Calculated properties

HSE06 predicts that monoclinic NaGeNbO5 (Cc) has a calculated lowest direct bandgap of 4.77 eV. HSE06 gives tetragonal MnSb2O4 (P4_2/mbc) a calculated lowest direct bandgap of 2.63 eV. When MnSb2O4 (P42/mbc) is measured, the band gap is 2.65 eV (optical band gap). HSE06 predicts that rhombohedral ZnCdSe2 (R3m) has a calculated lowest direct bandgap of 1.67 eV. As measured, ZnCdSe2 (alloy, F-43m) has a band gap of 2.1 eV (experimental value quoted from Adachi's 2009 compilation). HSE06 predicts that defect chalcopyrite Ga2HgSe4 has a calculated lowest direct bandgap of 1.90 eV. Measurements on it find a smallest direct gap of 1.95 eV (thiogallate, 300 K, optical).